Computed values

PbBPO5 (space group P3121) by r²SCANh => theoretical minimum direct band gap 6.04 eV, theoretical band gap in the presence of spin-orbit coupling 5.30 eV, crystallographic density Dx 5.76 g/cc, formation energy ΔEcp relative to the most competing phases -6 meV atom⁻¹
Mn₃Si₂Se₆ (space group P3̄1c) by DFT-HSE06 => theoretical minimum direct band gap 2.39 eV
Ca2PbSi3O9 (space group P-1) by DFT-r2SCAN => theoretical minimum direct band gap 4.96 eV
Y3AlSe6 (space group Cmc21) by DFT-r2SCAN => theoretical minimum direct band gap 2.20 eV
beta-diarsenic tritelluride (space group R3̄m) by DFT-HSE06 => theoretical minimum direct band gap 0.60 eV [experimental value: As2Te3 (monoclinic, C2/m): band gap 1.0 eV (0 K)]
ordered Mg₀.₈Hg₀.₂S (space group R3m) by DFT-HSE06 => theoretical minimum direct band gap 2.28 eV, crystallographic density Dx 3.26 g/cc, formation energy ΔEcp relative to the most competing phases 23 meV atom⁻¹
Ba₅Bi₂O₂ (barium bismuth oxide) (space group Ima2) by DFT-HSE06 => theoretical minimum direct band gap 1.54 eV
B1 calcium polonide by DFT-HSE06 => theoretical minimum direct band gap 2.41 eV, theoretical band gap in the presence of spin-orbit coupling 1.26 eV
bismuth orthoborate (BiBO₃) (space group P2₁/c) by r²SCANh => theoretical minimum direct band gap 4.44 eV, theoretical band gap in the presence of spin-orbit coupling 4.01 eV, crystallographic density Dx 6.80 g/cc, formation energy ΔEcp relative to the most competing phases 0 meV atom⁻¹
MoTeSe (space group P6₃mc) by DFT-HSE06 => theoretical minimum direct band gap 1.63 eV
In2Ti2O7 (space group C2/m) by DFT-HSE06 => theoretical minimum direct band gap 4.88 eV, theoretical band gap in the presence of spin-orbit coupling 4.88 eV, crystallographic density Dx 4.84 g/cc, formation energy ΔEcp relative to the most competing phases 16 meV atom⁻¹
Sb₂As₃Se₉ (space group P2₁/c) by DFT-HSE06 => theoretical minimum direct band gap 1.75 eV
Al₂SnTe (aluminum tin telluride) (space group I4̄2d) by HSE06+D3 => theoretical minimum direct band gap 1.67 eV, crystallographic density Dx 4.30 g/cc, formation energy ΔEcp relative to the most competing phases 109 meV atom⁻¹
MgCd₂O₃ (magnesium cadmium oxide) (space group Cmc2₁) by DFT-HSE06 => theoretical minimum direct band gap 2.26 eV, theoretical band gap in the presence of spin-orbit coupling 2.25 eV, crystallographic density Dx 5.63 g/cc, formation energy ΔEcp relative to the most competing phases 39 meV atom⁻¹
α-magnesium silver antimonide by DFT-HSE06 => theoretical minimum direct band gap 0.75 eV
PbSnS2 (space group P21/m) by DFT-HSE06 => theoretical minimum direct band gap 1.54 eV
Zn2Si3O8 (space group P4332) by DFT-HSE06 => theoretical minimum direct band gap 6.21 eV
Li₂PbSiS₄ (space group I4̄2m) by DFT-HSE06 => theoretical minimum direct band gap 3.10 eV [experimental value: band gap 2.51 eV (tetragonal)]
Zn2InPN4 (space group Pmn21) by DFT-HSE06 => theoretical minimum direct band gap 2.88 eV
Ge₅Te₆ (space group C2/c) by HSEsol => theoretical minimum direct band gap 0.70 eV, crystallographic density Dx 5.76 g/cc, formation energy ΔEcp relative to the most competing phases 53 meV atom⁻¹
CdGaSbTe (space group Pmn21) by DFT-HSE06 => theoretical minimum direct band gap 0.94 eV, theoretical band gap in the presence of spin-orbit coupling 0.71 eV, crystallographic density Dx 5.61 g/cc, formation energy ΔEcp relative to the most competing phases 34 meV atom⁻¹
LaCO (space group C2/m) by r²SCANh => theoretical minimum direct band gap 4.22 eV, crystallographic density Dx 5.36 g/cc, formation energy ΔEcp relative to the most competing phases 24 meV atom⁻¹
MgSc2S4 (space group Fd-3m) by DFT-HSE06 => theoretical minimum direct band gap 2.61 eV [experimental value: band gap 3.0 eV (powder, 300 K, optical)]
Mg₂InAsN₄ (space group Pmn2₁) by DFT-HSE06 => theoretical minimum direct band gap 3.04 eV